HSE06@PBE predicts that AgAlO2 (R3m) (at 4.5 gigapascals) has a theoretical band gap of 2.4 eV. Measurements on AgAlO2 (Pna21) at ambient pressure find a band gap of 2.8 eV (powder).

PBE+D3(BJ) gives ZnCl2 (R-3m) (remark: without LO-TO splitting) a top optical phonon of 252 cm-1.

DFT-PBE predicts that B2 LaMg (Pm-3m) has a mean Fermi velocity of 3.458 10⁵ m/s, a shear modulus (Hill average) of 20.98 GPa, a Young's modulus (Hill average) of 52.40 GPa, an elastic constant C12 of 28.57 GPa, an elastic constant C44 of 35.86 GPa and a Poisson's ratio (Hill average) of 0.249.

DFT-PBEsol gives AuAgAl4 (Cccm) (in the AuCuAl4 lattice) a mean distance to the nearest neighbour of 2.563 Å and a mean distance from the Ag site to its 10 nearest neighbours of 2.636 Å.

HSE06@PBE predicts that Ge2ZrHfO6 (P4/mmm) has a theoretical band gap of 2.7 eV.

MACE-MPA-0+D3(BJ) (machine-learned potential) gives cinnabar-type HgO (under uniaxial strain of -0.75% in the [1-100] direction) a volume of 17 Å³/atom. When unstrained HgO (Imm2) is measured, the volume is 16.13 Å³/atom (diffraction).

WC gives delta-MoN (P6_3mc) a density of states within about 0.4 eV of the Fermi level of 0.387 states/eV per atom.

DFT-PBE gives L12 LuAl3 (Pm-3m) (in the LuGa3 lattice) a density of states within about 0.2 eV of the Fermi level of 0.361 states/eV per atom, a shear modulus (Hill average) of 59.20 GPa, a Young's modulus (Hill average) of 141.0 GPa, an elastic constant C11 of 152.1 GPa, an elastic constant C12 of 38.07 GPa and an elastic constant C44 of 60.69 GPa.

DFT-PBEsol predicts that GaAlN2 (Pmc2_1) (ε = -3% along [010], all other strain components zero) has a static permittivity of 9.

optB88-vdW predicts that GeSi7 (P-43m) has a volume of 21 Å³/atom.

hybrid DFT (HSE06) gives a two-dimensional crystal of CuTe2Br a theoretical smallest direct gap of 2.150 eV.

RPBE predicts that Pt3NiGeSi3 (Pm) (+2% uniaxial strain along [100]) has a density of states within about 0.2 eV of the Fermi level of 0.275 states/eV per atom.

DFT (r2SCAN) predicts that Ac2ZnGe (Fm-3m) has a volume of 30 Å³/atom.

DFT (LDA) predicts that bcc Fe (Im-3m) has a density of states within about 0.2 eV of the Fermi level of 0.953 states/eV per atom, a mean Fermi velocity of 4.310 10⁵ m/s, a spin polarisation near the Fermi level of 39.55 %, a shear modulus (Hill average) of 120.0 GPa, a Young's modulus (Hill average) of 311.2 GPa and an elastic constant C11 of 367.8 GPa. In experiments on it, the shear modulus is 78 GPa (polycrystal, 300 K), the Young's modulus is 197 GPa (298 K) and the C11 is 234 GPa (single crystal, 300 K).

PBE+D3 gives rhombohedral CsGeBr3 (in the CsGeCl3 lattice) (remark: doubtful) a theoretical band gap of 0.2 eV.

DFT-PBEsol predicts that Al6Sb5As (Pm) has a volume of 28 Å³/atom.